Calculated properties

PET-MAD-S 1.6+D3(BJ) (machine-learned potential) run on AlCuS₂ (P4̄m2, no. 115) finished: atomic volume = 18.0 Å3/atom [observed: AlCuS2 (I-42d): volume 18.38 Å³/atom (diffraction)]
PBEsol+DMFT run on B19 RhMo finished: largest long-lived d-shell local moment in the paramagnetic state = 0.102 μ_B, largest instantaneous d-shell magnetic moment = 1.787 μ_B, effective mass enhancement = 1.135
r2SCAN run on MgPtRhHf (I4̄m2, no. 119) finished: electron-phonon resistivity at 300 K = 9.8 μΩ-cm
r2SCAN run on Al₆TaNb (C2/m, no. 12) (remark: doubtful) finished: electron-phonon resistivity at 300 K = 24.5 μΩ-cm
HSE06+D3(BJ) run on Sb₃AsO₂S₄ (Cm, no. 8) (remark: doubtful: it relaxed to a cell whose proportions differ from the given one's by over 8%) finished: atomic volume = 19.8 Å3/atom
PBEsol run on ZnBa₂H₆ (P3̄m1, no. 164) finished: enthalpy of formation = -0.43 eV atom⁻¹
r2SCAN run on TiCdSeO₆ (P312, no. 149) (remark: doubtful) finished: mh* (harmonic average over directions) = 2.113 mₑ
BLYP run on GaAsO₄ (I4̄, no. 82) finished: theoretical band-gap energy = 3.00 eV
LDA run on SnZnPb₂Te₄ (R3̄m, no. 166) finished: minimum optical phonon frequency ω_min at the Γ point (imaginary modes negative) = -31.41 cm⁻¹
HSE06 run on Fe₂BaC₂ (I4/mmm, no. 139), -3% biaxial strain in the (001) plane finished: theoretical band-gap energy = 0.00 eV
PET-MAD-S 1.6 (machine-learned potential) run on Sc₂AsS (C2/m, no. 12) finished: atomic volume = 19.1 Å3/atom
HSE06 run on TiPSe (Immm, no. 71) (remark: without LO-TO splitting) finished: highest Γ-point phonon frequency = 427 cm⁻¹